Computed values

At the GGA-PBEsol level, Hg substituting for Ga (site 1 of 4) in AlInGa2N2As2 [Pmm2] (12.5% Hg) shows an a of 3.638 Å, a unit-cell parameter b of 3.638 Å, a unit-cell edge length c of 21.24 Å, a doped-site bond distance d_avg, averaged over the 2 nearest neighbours of 2.366 Å and a ΔV/V (per-atom volumes) of 1.679 %.
According to GGA-PBEsol, cadmium telluride [No. 160] (at a (111) biaxial strain of +1%) has an a of 4.621 Å and a unit-cell edge length c of 11.19 Å.
At the PBE+D3(BJ) level, ordered In₀.₂₅Ga₀.₇₅Se₀.₆₂₅S₀.₃₇₅ [No. 156] shows an a of 3.762 Å and a unit-cell edge length c of 31.88 Å.
At the GGA-PBEsol level, a copper atom occupying an iron lattice site in FeCo₂Ni [No. 123] (25% Cu doping) shows an a of 3.462 Å, a unit-cell edge length c of 3.530 Å, a doped-site bond distance d_avg, averaged over the 12 nearest neighbours of 2.468 Å and a ΔV/V (per-atom volumes) of 0.029 %.
At the r²SCAN level, an arsenic atom occupying a sulfur lattice site (next to 2 Cd and 2 Zn) in CdZn₂S₃ [No. 119] (1 in every 15 substituted) shows an a of 3.894 Å, a unit-cell edge length c of 17.05 Å, a doped-site bond distance d_avg, averaged over the 4 nearest neighbours of 2.507 Å and a ΔV/V (per-atom volumes) of 0.856 %.
According to GGA-PBEsol, a chlorine atom occupying a selenium lattice site in magnesium scandium selenide [No. 141] (1 in every 16 substituted) has an a of 7.835 Å, a unit-cell edge length c of 11.05 Å, a doped-site bond distance d_avg, averaged over the 4 nearest neighbours of 2.730 Å and a ΔV/V (per-atom volumes) of -0.601 %.
At the GGA-PBEsol level, BaZnAsF [No. 129] shows an a of 4.202 Å and a unit-cell edge length c of 9.430 Å. In the lab, BaZnAsF (P4/nmm) shows a = 4.235, c = 9.543 Å (powder XRD).
At the GGA-PBE level, body-centered tetragonal zinc oxide shows an a of 5.623 Å, a unit-cell edge length c of 3.287 Å, a ρ_calc of 5.202 g/cm^3, a mean nearest-neighbour (NN) spacing of 1.971 Å and a mean bond length at the O site for 4-fold coordination of 2.006 Å. Measurements on ZnO (P63mc) find a density of 5.66 g/cm³ (300 K).